In the lab, Th2Ni17 (P63/mmc) shows a volume of 13.00 Å³/atom (diffraction). When rhombohedral Th2Ni17 in R-3m, #166 is calculated with DFT (r2SCAN), the V/N is 12.5 Å3/atom.
We ran r2SCAN+rVV10 on Cu3O4 in Cmmm and found that its V/N is 11.3 Å3/atom.
When Ir2Os3ReO12 in P2/m is calculated with DFT (PBEsol), the V/N is 10.6 Å3/atom.
We ran DFT (r2SCAN) on tetragonal TiIrH in P4/mmm, #123 and found that its V/N is 10.6 Å3/atom.
We ran r2SCAN+rVV10 on monoclinic Lu2HgTe4 in P2/m, #10 and found that its V/N is 33.7 Å3/atom.
We ran DFT (r2SCAN) on rhombohedral EuSc4S5 in R-3m, #166 and found that its V/N is 18.9 Å3/atom.
We ran DFT (r2SCAN) on orthorhombic Sr4MnO5 in Pmmm, #47 and found that its V/N is 15.7 Å3/atom.
We ran rev-vdW-DF2 on rhombohedral LiGeP in R3m, #160 and found that its V/N is 18.8 Å3/atom.
When tetragonal TlPuO3 in P4/mbm, #127 is calculated with DFT (r2SCAN), the V/N is 16.2 Å3/atom.
When NaSiB in P63/mmc is calculated with r2SCAN+rVV10, the V/N is 15.8 Å3/atom.
We ran r2SCAN+rVV10 on monoclinic ordered Cd0.5Zn0.5Cl2 in C2/m, #12 and found that its V/N is 22.8 Å3/atom.
When orthorhombic Cs3TeI in Pnma, #62 is calculated with DFT (PBE), the V/N is 63.2 Å3/atom.